DFT results

rhombohedral BAl3AsSb3 (space group R3m, rhombohedral); SevenNet-l3i5 (machine-learned potential) (remark: without LO-TO splitting); top optical phonon 450 cm⁻¹
WSSe, sheet, uniaxial strain of +1% parallel to the shortest primitive vector; GLLB-SC; calculated smallest direct gap 2.155 eV
rhombohedral AsI3 (space group R-3, rhombohedral), -1% strain applied along the [1-100] axis; rev-vdW-DF2; mean electron mass 0.45 electron masses
tetragonal SnSb2Te4 (space group I-4m2, tetragonal), -2% strain applied along the [001] axis; PBEsol; mean transverse strain 0.082 %
monoclinic Pb2Sn8Se5Te5 (space group Cm, monoclinic); SCAN; calculated smallest direct gap 0.207 eV
tetragonal LaBiAl2O6 (space group P4/nbm, tetragonal); r2SCAN; mean electron mass 0.58 electron masses
tetragonal NbAl2 (space group I4/mmm, tetragonal), at p = 3 GPa; PW91; density of states within about 0.2 eV of the Fermi level 0.698 states/eV per atom; mean Fermi velocity 4.577 10⁵ m/s
hexagonal SrHfCu10 (space group P6/mmm, hexagonal), (10-10) biaxial strain, ε = +1.5%; LDA; calculated band gap 0.00 eV
Cu2CoSnS4 (space group Fmm2), +1% uniaxial strain along [001]; PBE+U; net moment 0.00 μB per atom
hexagonal ordered W0.75Mo0.25Se2 (space group P-6m2, hexagonal), at p = 8 GPa; MACE-MPA-0+D3(BJ) (machine-learned potential); volume 18.5 Å³ per atom
ZrSiO4 (space group P-6m2); PBE; mean electron mass 0.67 electron masses
rock salt CdS (space group Fm-3m, cubic); HSE06; calculated smallest direct gap 3.021 eV [expt.: CdS (greenockite, P63mc): band gap = 2.4 eV]
GaI3, sheet, lattice parameters set to InI3 values; r2SCAN; electron affinity 4.80 eV
alpha-cristobalite SiO2; LDA; calculated smallest direct gap 5.311 eV [expt.: SiO2 (P42/mnm): optical gap = 8.75 eV (single crystal, 290 K, optical absorption threshold)]
orthorhombic Ru7Pt3 (space group Amm2, orthorhombic), +2.4% strain applied along the [001] axis; PET-MAD-S 1.6 (machine-learned potential); volume 14.2 Å³ per atom
delta-WN, (0001) biaxial strain, ε = -1.2%; r2SCAN; density of states within about 0.2 eV of the Fermi level 0.491 states/eV per atom; mean Fermi velocity 7.414 10⁵ m/s; energy relative to the unstrained cell 5.417 meV/atom; mean in-plane stress, positive in tension -7.686 GPa
monoclinic GeHf5N8 (space group Pm, monoclinic); HSEsol; calculated band gap 2.28 eV
C15 CaNi2 (space group Fd-3m, cubic), (001) biaxial strain, ε = -1.2%; PET-OMAD-S (machine-learned potential); energy relative to the unstrained cell 2.057 meV/atom; mean in-plane stress, positive in tension -1.923 GPa
YInO3 (space group R32); LDA (remark: doubtful); hole mass (harmonic mean over directions) 1.712 m_e
monoclinic ordered CoGe0.5Si0.5 (space group P21/m, monoclinic); PBE; density 7.257 g/cm³; mean distance to the nearest neighbour 2.309 Å; lattice constant a 5.393 Å; lattice constant b 3.039 Å; lattice constant c 6.103 Å; β of the conventional cell 90.20 °
Cu2O (space group Pn-3m); PBE; calculated band gap 0.58 eV [expt.: band gap = 2.1 eV (direct)]
hexagonal ordered Si0.5Ge0.5 (space group P63/mmc, hexagonal); PET-OMat-S (machine-learned potential); shear modulus (Hill average) 14.36 GPa; Young's modulus (Hill average) 39.84 GPa; energy relative to the R3 structure 362.6 meV/atom
Ge2Si (space group Pmn21), -1.5% uniaxial strain along [001]; GFN1-xTB (tight binding); energy relative to the unstrained cell 1.212 meV/atom; uniaxial stress, positive in tension -1.084 GPa
Sn2CO6 (space group C222); mBJ; mean electron mass 0.52 electron masses